## Al7O3(PO4)5 (P1)
r2SCAN meta-GGA results
calculated VBM–CBM gap: 6.0 eV

## YbVO4 (I41/amd)
r2SCAN meta-GGA results
calculated VBM–CBM gap: 1.0 eV
experimental value: band gap = 3.79 eV (optical absorption)

## BSe (P-3m1)
HSE06+D3 results
calculated VBM–CBM gap: 2.5 eV

## tungsten dinitride (WN2) (Fd-3m)
HSE06 hybrid DFT results
calculated VBM–CBM gap: 1.4 eV

## AgC4N3 (Ima2)
DD-r2SCANH with spin-orbit coupling results
calculated VBM–CBM gap: 6.0 eV

## CuAu-I GaAlAs2
DD-RSH-CAM with spin-orbit coupling results
calculated VBM–CBM gap: 1.9 eV

## HfTi3B4C2 (R3m)
r2SCAN meta-GGA results
calculated VBM–CBM gap: 0.0 eV

## CaCoO2 (R-3m)
HSE06 hybrid DFT results
calculated VBM–CBM gap: 4.1 eV

## K2GdScS4 (P2/m)
HSE06 hybrid DFT results
calculated VBM–CBM gap: 2.8 eV

## α-tantalum oxyphosphate
r2SCAN+rVV10 results
calculated VBM–CBM gap: 4.5 eV

## HfTaCAs (P-6m2)
DFT (PBEsol) results
calculated VBM–CBM gap: 0.0 eV

## CsGa2Al2Sb3Te2 (P-4m2)
HSE06 hybrid DFT results
calculated VBM–CBM gap: 1.4 eV

## Cs3VTe3Se (Pnma)
HSE06 hybrid DFT results
calculated VBM–CBM gap: 1.8 eV

## SiS2 (Ibam)
HSE06 hybrid DFT results
calculated VBM–CBM gap: 4.3 eV

## AlTaSiO6 (P42nm)
HSE06 hybrid DFT results
calculated VBM–CBM gap: 4.2 eV

## Ge2Si (P43212)
r2SCANh results
calculated VBM–CBM gap: 1.5 eV

## cesium tribromide (CsBr3) (P63/mmc)
HSE06+D3 results
calculated VBM–CBM gap: 1.4 eV

## discandium carbide (Sc2C) (P-3m1)
HSE06+D3 results
calculated VBM–CBM gap: 0.0 eV

## BaSe2 (C2221)
r2SCAN+rVV10 results
calculated VBM–CBM gap: 1.0 eV

## Li6ZnO4 (P42/nmc)
HSE06 hybrid DFT results
calculated VBM–CBM gap: 5.5 eV

## Sr2RuC18H18Br6 (P-1)
HSE06 hybrid DFT results
calculated VBM–CBM gap: 3.0 eV

## MgCdO2 (R-3m)
G0W0 with spin-orbit coupling results
calculated VBM–CBM gap: 3.4 eV

## beryllium oxide (BeO) (F-43m)
HSE06 hybrid DFT results
calculated VBM–CBM gap: 8.7 eV
experimental value: BeO (P63mc): band gap = 10.6 eV

## Rb6PtGe2O2S6 (P21/c)
HSE06 hybrid DFT results
calculated VBM–CBM gap: 3.3 eV